First-principles data

formula; space group; system; method; volume [Å³/atom]; experiment
Ca4Bi2PN; Amm2; -; PBE; 26.9; -
tetragonal YScGe; I4/mmm; -; LDA; 21.7; -
B3 AgCl; -; uniaxially strained by +1% along [110]; PET-OMAD-S (machine-learned potential); 25.5; unstrained AgCl (Fm-3m): volume 21.33 Å³/atom (diffraction)
fluorite-type Al2Cu; Fm-3m; +0.5% biaxial strain in the (111) plane; PBEsol; 15.8; unstrained Al2Cu (I4/mcm): volume 14.96 Å³/atom (diffraction)
CdSb-type ZnSb; -; uniaxially strained by -2% along [100]; PBEsol; 23.5; unstrained ZnSb (Pbca): volume 24.41 Å³/atom (diffraction)
ZnVFeO4; Cmcm; -; PBE+U; 12.0; -
orthorhombic ordered W0.5Mo0.5Te2; Pmma; -; optB88-vdW; 27.4; -
monoclinic InGa2AsSb2; Cm; -; LDA; 27.7; -
monoclinic ordered W0.25Mo0.75; P2/m; uniaxially strained by +1.2% along [001]; SevenNet-l3i5 (machine-learned potential); 16.0; -
BAlSb2; R3m; +1% biaxial strain in the (0001) plane; PBE; 24.5; -
tetragonal TaRuCoAl; P4mm; -; PET-OMat-S (machine-learned potential); 14.1; -
CuInTe2; I-42d; +2.25% biaxial strain in the (110) plane; PBE+D4; 31.3; unstrained CuInTe2 (I-42d): volume 29.33 Å³/atom (diffraction)
SrMgTi2O6; I-42m; -; PBEsol; 10.9; -
monoclinic ordered In2S1.5Se1.5; P2/m; -; r²SCAN+D3(BJ); 24.3; -
tetragonal YSiGeNbS8; I-4m2; -; MACE-MPA-0 (machine-learned potential); 22.5; -
Hf2ZrVO8; Cmmm; -1.2% biaxial strain in the (001) plane; MACE-MPA-0 (machine-learned potential); 12.2; -